Simulation summary

PBE gives β-nickel monoaluminide a compression modulus of 160 GPa. Experimentally, it has a bulk modulus of 158 GPa.

PBE gives hexagonal diamond Si in P63/mmc a compression modulus of 88 GPa. When Si (cubic, Fd-3m) is measured, the bulk modulus is 100 GPa.

PET-OMAD-S (machine-learned potential) gives orthorhombic HfNb₃Si₄ in Pmmm, No. 47 a compression modulus of 156 GPa.

MACE-MPA-0 (machine-learned potential) predicts that tetragonal RuPtNiAl₃ in P4mm, No. 99 has a compression modulus of 189 GPa.

PET-OMat-S (machine-learned potential) predicts that hexagonal InAlSe₃ in P6₃/mmc, No. 194 has a compression modulus of 60 GPa.

PBE predicts that cubic palladium in Fm3̄m, No. 225 has a compression modulus of 168 GPa. Measurements on Pd (Fm-3m) find a bulk modulus of 189 GPa (fcc).

PET-OMat-S (machine-learned potential) gives orthorhombic MgY₂NiLi in Cmmm, No. 65 a compression modulus of 37 GPa.

PET-OMAD-S (machine-learned potential) gives monoclinic InYAlN₃ in Cm, No. 8 a compression modulus of 133 GPa.

MACE-MPA-0+D3(BJ) (machine-learned potential) gives cubic CdTe₂ in Pa3̄, No. 205 a compression modulus of 42 GPa.

PET-OMat-S (machine-learned potential) gives tetragonal magnesium gallium selenide in I4̄2m, No. 121 a compression modulus of 35 GPa.

CHGNet 0.3.0 (machine-learned potential) predicts that ScBiFe2O6 in R3 has a compression modulus of 105 GPa.

PBEsol predicts that trigonal CdHg₂STe₂ in P3m1, No. 156 has a compression modulus of 45 GPa.

PET-MAD-S 1.6 (machine-learned potential) predicts that HfSi3C2Ge2 in P3m1 has a compression modulus of 129 GPa.

r2SCAN predicts that tetragonal ordered Ta₀.₅Nb₀.₅C in P4/mmm, No. 123 has a compression modulus of 325 GPa.

MACE-MPA-0 (machine-learned potential) gives trigonal Co₂CuAl₂ in P3m1, No. 156 a compression modulus of 125 GPa.

r2SCAN gives wurtzite aluminum antimonide a compression modulus of 56 GPa. When AlSb (phase not stated) is measured, the bulk modulus is 59.3 GPa (298 K, cubic, from single-crystal elastic constants).